DFT results

According to GGA-PBEsol, LaYCo4Au4As4 (Pm) (+1% uniaxial strain along [100]) has a lattice constant a of 7.574 angstrom, a lattice constant b of 3.740 angstrom, a lattice parameter c of 8.350 angstrom, a density of 10.96 g/cm^3, an average nearest-neighbor distance ⟨dNN⟩ of 2.497 angstrom and a shortest La–neighbor distance in the first coordination shell of 3.014 angstrom. According to GGA-PBEsol, IrCo2Ga3 (P4/mmm) (at 6 GPa) has a lattice constant a of 2.898 angstrom, a lattice parameter c of 8.532 angstrom, a density of 12.03 g/cm^3, an average nearest-neighbor distance ⟨dNN⟩ of 2.471 angstrom, a shortest Ga–neighbor distance in the first coordination shell of 2.445 angstrom and a largest Ga–ligand distance in the first coordination shell of 3.138 angstrom. At the GGA-PBE level, WGa2B2 (Imm2) (-2.4% biaxial strain in the (100) plane) shows a lattice constant a of 3.294 angstrom, a lattice constant b of 6.940 angstrom, a lattice parameter c of 5.449 angstrom, a density of 9.197 g/cm^3, an average nearest-neighbor distance ⟨dNN⟩ of 2.040 angstrom and a shortest B–neighbor distance in the first coordination shell of 1.700 angstrom. According to rev-vdW-DF2, VSn2S5Se (P3m1) (-1.6% uniaxial strain along [1-100]) has a lattice constant a of 3.546 angstrom, a lattice parameter c of 17.63 angstrom, a density of 4.518 g/cm^3, an average nearest-neighbor distance ⟨dNN⟩ of 2.514 angstrom, a shortest Sn–neighbor distance in the first coordination shell of 2.550 angstrom and a largest Sn–ligand distance in the first coordination shell of 2.569 angstrom. Experimentally, CsMgCl3 (P63/mmc) has a = 7.26, c = 6.18 Å (single crystal, single-crystal X-ray diffraction) and a density of 3.09 g/cm³ (hexagonal, CsNiCl3 type, single crystal, X-ray density). At the GGA-PBE level, hexagonal CsMgCl3 (P63/mmc) shows a lattice constant a of 7.447 angstrom, a lattice parameter c of 6.259 angstrom, a density of 2.912 g/cm^3, an average nearest-neighbor distance ⟨dNN⟩ of 2.760 angstrom, a shortest Cl–neighbor distance in the first coordination shell of 2.518 angstrom and a largest Cl–ligand distance in the first coordination shell of 2.518 angstrom. As measured, Zn2InFeO5 (P63/mmc) has a = 3.309, c = 22.57 Å ((1,2)-type). At the PBE+U level, Zn2InFeO5 (P6_3/mmc) shows a lattice constant a of 3.365 angstrom and a lattice parameter c of 22.85 angstrom. Measurements on Zr (P63/mmc) find a density of 6490 kg/m³ (343 K). According to GGA-PBEsol, Zr (zirconium) (Fm-3m) has a lattice constant a of 4.465 angstrom, a density of 6.807 g/cm^3 and an average nearest-neighbor distance ⟨dNN⟩ of 3.157 angstrom. At the GGA-PBE level, Cd3Be3SSe5 (P3m1) (-1.5% biaxial strain in the (0001) plane) shows a lattice constant a of 3.890 angstrom, a lattice parameter c of 20.23 angstrom, a density of 4.956 g/cm^3, an average nearest-neighbor distance ⟨dNN⟩ of 2.337 angstrom, a shortest Se–neighbor distance in the first coordination shell of 2.208 angstrom and a largest Se–ligand distance in the first coordination shell of 2.636 angstrom. According to GGA-PBE, LiAg2 (P-3m1) has a lattice constant a of 2.921 angstrom, a lattice parameter c of 6.898 angstrom, a density of 7.255 g/cm^3 and an average nearest-neighbor distance ⟨dNN⟩ of 2.787 angstrom. At the r²SCAN level, Nb2W2As3P5 (Cm) (+2% uniaxial strain along [010]) shows a lattice constant a of 8.856 angstrom, a lattice constant b of 3.344 angstrom, a lattice parameter c of 13.37 angstrom, a density of 7.873 g/cm^3, an average nearest-neighbor distance ⟨dNN⟩ of 2.485 angstrom and a shortest W–neighbor distance in the first coordination shell of 2.495 angstrom. At the r²SCAN level, WMo2 (P-3m1) (+2.4% biaxial strain in the (0001) plane) shows a lattice constant a of 4.579 angstrom, a lattice parameter c of 2.684 angstrom, a density of 12.81 g/cm^3, an average nearest-neighbor distance ⟨dNN⟩ of 2.684 angstrom, a shortest Mo–neighbor distance in the first coordination shell of 2.684 angstrom and a largest Mo–ligand distance in the first coordination shell of 2.793 angstrom. At the PBE+U level, Cu2CoF4 (P4122) shows a lattice constant a of 6.781 angstrom and a lattice parameter c of 8.577 angstrom. According to PBE+U, Co2ZnNb2O8 (C2/c) has a lattice constant a of 9.032 angstrom, a lattice constant b of 8.481 angstrom, a lattice parameter c of 9.723 angstrom and a cell angle beta (conventional cell) of 115.9 °. At the GGA-PBEsol level, In4SbAs3 (P3m1) (-1.6% biaxial strain in the (0001) plane) shows a lattice constant a of 4.304 angstrom, a lattice parameter c of 14.53 angstrom, a density of 5.742 g/cm^3, an average nearest-neighbor distance ⟨dNN⟩ of 2.647 angstrom, a shortest Sb–neighbor distance in the first coordination shell of 2.736 angstrom and a largest Sb–ligand distance in the first coordination shell of 2.816 angstrom. According to PBE+D3(BJ), CdHgBr2I2 (P-4m2) (-0.5% uniaxial strain along [110]) has a lattice constant a of 4.311 angstrom, a lattice parameter c of 11.84 angstrom, a density of 5.482 g/cm^3, an average nearest-neighbor distance ⟨dNN⟩ of 2.741 angstrom, a shortest Cd–neighbor distance in the first coordination shell of 2.803 angstrom and a largest Cd–ligand distance in the first coordination shell of 2.803 angstrom. At the r²SCAN level, ordered PtGe0.25Si0.75 (Pm) (-2.4% biaxial strain in the (100) plane) shows a lattice constant a of 5.825 angstrom, a lattice constant b of 3.537 angstrom, a lattice parameter c of 5.869 angstrom, a density of 12.87 g/cm^3, an average nearest-neighbor distance ⟨dNN⟩ of 2.425 angstrom and a shortest Pt–neighbor distance in the first coordination shell of 2.410 angstrom. According to GGA-PBEsol, InAlSb2 (R3m) (+1.5% biaxial strain in the (0001) plane) has a lattice constant a of 4.551 angstrom, a lattice parameter c of 21.78 angstrom, a density of 4.913 g/cm^3, an average nearest-neighbor distance ⟨dNN⟩ of 2.720 angstrom, a shortest In–neighbor distance in the first coordination shell of 2.805 angstrom and a largest In–ligand distance in the first coordination shell of 2.826 angstrom. At the GGA-PBE level, In3GaN4 (Cm) shows a lattice constant a of 12.82 angstrom, a lattice constant b of 3.485 angstrom, a lattice parameter c of 6.052 angstrom, a density of 6.536 g/cm^3, an average nearest-neighbor distance ⟨dNN⟩ of 2.074 angstrom and a cell angle beta (conventional cell) of 117.9 °. According to PBE+U, YZn3CoO6 (R3m) has a lattice constant a of 3.421 angstrom and a lattice parameter c of 40.69 angstrom. According to GGA-PBEsol, a sheet of ordered BiSbS1.5TeSe0.5 has a lattice constant a of 3.998 angstrom, a lattice constant b of 14.42 angstrom, an average nearest-neighbor distance ⟨dNN⟩ of 2.680 angstrom and a thickness excluding van der Waals radii of 6.967 angstrom. According to PBE+U, Na4Mn5O12 (P-3) has a lattice constant a of 5.276 angstrom and a lattice parameter c of 9.415 angstrom. According to LDA, Pb2TiMnO6 (P4/mmm) (-0.8% uniaxial strain along [110]) has a lattice constant a of 3.837 angstrom, a lattice parameter c of 7.642 angstrom, a density of 9.049 g/cm^3, an average nearest-neighbor distance ⟨dNN⟩ of 2.049 angstrom, a shortest O–neighbor distance in the first coordination shell of 1.854 angstrom and a largest O–ligand distance in the first coordination shell of 1.967 angstrom. According to GGA-PBEsol, ScIrSi3 (I4mm) (+1.5% uniaxial strain along [110]) has a lattice constant a of 4.075 angstrom, a lattice parameter c of 9.744 angstrom, a density of 6.600 g/cm^3, an average nearest-neighbor distance ⟨dNN⟩ of 2.434 angstrom, a shortest Si–neighbor distance in the first coordination shell of 2.279 angstrom and a largest Si–ligand distance in the first coordination shell of 2.504 angstrom. When Sc3Co2Ge3 (Cmcm) is measured, a = 4.078, b = 9.93, c = 13.243 Å (diffraction, on the paper's own axes). According to r²SCAN, Sc3Co2Ge3 (Cmcm) (+1% biaxial strain in the (001) plane) has a lattice constant a of 4.050 angstrom, a lattice constant b of 9.949 angstrom, a lattice parameter c of 13.12 angstrom, a density of 5.915 g/cm^3, an average nearest-neighbor distance ⟨dNN⟩ of 2.515 angstrom and a shortest Ge–neighbor distance in the first coordination shell of 2.316 angstrom.